Computed values

Compound	Space group	System	Method	Cell volume per atom [Å³/atom]	expt.
BaAg<sub>2</sub>As<sub>2</sub>	I4/mmm	+1.6% axial strain in the [001] direction	PBEsol	23	unstrained BaAg2As2 (I4/mmm): volume 23.02 Å³/atom (295 K, diffraction)
HfMoN<sub>2</sub>	P-6m2	at p = 8 GPa	PET-OMat-S (machine-learned potential)	11	-